Computed values

We ran r2SCAN+D3 on the (0001) surface of 1T-HfS2 (P-3m1) and found that its semilocal ionization energy is 6.51 eV and its depth of the conduction band minimum below the vacuum level in semilocal DFT is 5.16 eV.
When Na3Mn(CO3)(PO4) (P21/m) is calculated with r2SCAN+U+rVV10, the calculated smallest direct band-gap energy Eg,dir is 3.79 eV.
We ran r²SCAN on the (01-18) surface of LiNi3Ga4 (R-3m) (no spin) and found that its E_surf is 0.96 J/m².
When BaGa₂S₆Si (P1, No. 1) is calculated with HSE06, the calculated smallest direct band-gap energy Eg,dir is 3.97 eV and the calculated Eg (with SOC) is 3.84 eV. In experiments on BaGa2S6Si (alloy, R3), the band gap is 3.75 eV. In experiments on BaGa2S6Si (trigonal, R3), the band gap is 3.75 eV.